Computed values

| formula | symmetry | system | theory | result | experimental value |
|---|---|---|---|---|---|
| O6 Sn2 Ti1 | P-31c | - | DFT-r2SCAN | mean atomic volume 11 Å3/atom | - |
| Al5 Ga1 In1 P7 | R3m | +1% biaxial strain parallel to (0001) | DFT-PBEsol | theoretical VBM–CBM gap 1.1 eV | - |
| ordered Zr0.5Ti0.5O2 | I41md | at 12 GPa | PBEsol+U | theoretical min. direct gap 2.865 eV | Zr0.5Ti0.5O2 (alloy, Pbcn) at ambient pressure: band gap 3.65 eV (diffuse reflectance at room temperature) |
| ordered Pb2SnS1.5Te1.5 | P3m1 | - | GW (G₀W₀@HSE06) | theoretical VBM–CBM gap 0.5 eV | - |
| Co4 In1 Pt1 | P-6m2 | - | DFT-PBEsol | DOS near EF (about ±0.2 eV) 1.295 states/eV per atom; spin polarisation near the Fermi level -64.71 %; highest spin moment of any atom 1.649 μB | - |
| Ge1 Pt1 Ti1 | P4/nmm | +0.75% biaxial strain parallel to (001) | DFT (LDA) | DOS near EF (about ±0.2 eV) 0.331 states/eV per atom | - |
| Ag1 Ca1 Pb2 Pd1 | I-4m2 | - | PET-OMat-S (machine-learned potential) | wavenumber of the lowest-lying optical phonon at the Brillouin zone centre (negative if imaginary) -40.87 cm-1 | - |
| Mn3 Ru1 V4 | Pmmm | - | DFT-PBEsol | mean atomic volume 12 Å3/atom | - |
| C1 F2 O1 S1 | P21/c | -2.25% biaxial strain parallel to (010) | r2SCAN+rVV10 | theoretical VBM–CBM gap 3.5 eV | - |
| La3 Ru1 Sn1 | Pm-3m | at 2 GPa | DFT-PBEsol | DOS near EF (about ±0.2 eV) 0.569 states/eV per atom | - |
| lead metasilicate | Pm-3m | - | DFT (LDA) | electron effective mass 0.30 m₀ | - |
| Ag3 Mn1 | Pm-3m | in the MnPt3 lattice | SevenNet-l3i5 (machine-learned potential) | Voigt–Reuss–Hill shear modulus 43.86 GPa; Hill-averaged Young's modulus 121.1 GPa; elastic constant C11 200.8 GPa; elastic constant C12 153.9 GPa; elastic constant C44 66.60 GPa; Poisson's ratio νH in the Hill approximation 0.381 | - |